Calculated properties

## Cs2CdSbH (P21/m), on the lattice of Cs2CdAsH
HSE06 results
theoretical electronic band gap: 1.70 eV

## Rb2SeCl4Br2 (I4/mmm), on the lattice of Rb2SCl4Br2
optPBE-vdW results
theoretical electronic band gap: 2.16 eV

## Al4InGaN2 (P-6m2)
PBEsol results
theoretical electronic band gap: 0.00 eV

## PbGe4O9 (C2), +2.4% uniaxial strain along [100]
GW (G₀W₀@r2SCAN) results
theoretical electronic band gap: 5.39 eV

## C7H5N3O6 (P-1)
TASK results
theoretical electronic band gap: 3.38 eV

## BaMg2AgSi (I4mm), +2% biaxial strain parallel to (001)
PBEsol results
theoretical electronic band gap: 0.00 eV

## Ba4SSe3 (Cmmm)
HSE06 results
theoretical electronic band gap: 2.90 eV

## Cu2CdGeS4 (Fmm2)
SCAN0 results
theoretical electronic band gap: 2.57 eV
measured: Cu2CdGeS4 (orthorhombic wurtzite-like, Pmn21): band gap = 2.05 eV (quoted from earlier experiment)

## Ba2IrO4 (I4/mmm), +2% biaxial strain parallel to (001)
HISS+SOC results
theoretical electronic band gap: 0.00 eV
measured: Ba2IrO4 (I4/mmm): band gap = 0.11 eV (film, 295 K, optical absorption edge)

## ScMg5 (Cm), at 1 GPa
PBEsol results
theoretical electronic band gap: 0.00 eV

## ZrW2Se4Te2 (P3m1)
LDA results
theoretical electronic band gap: 0.00 eV

## Ca2FePtO6 (R-3)
mBEEF results
theoretical electronic band gap: 0.00 eV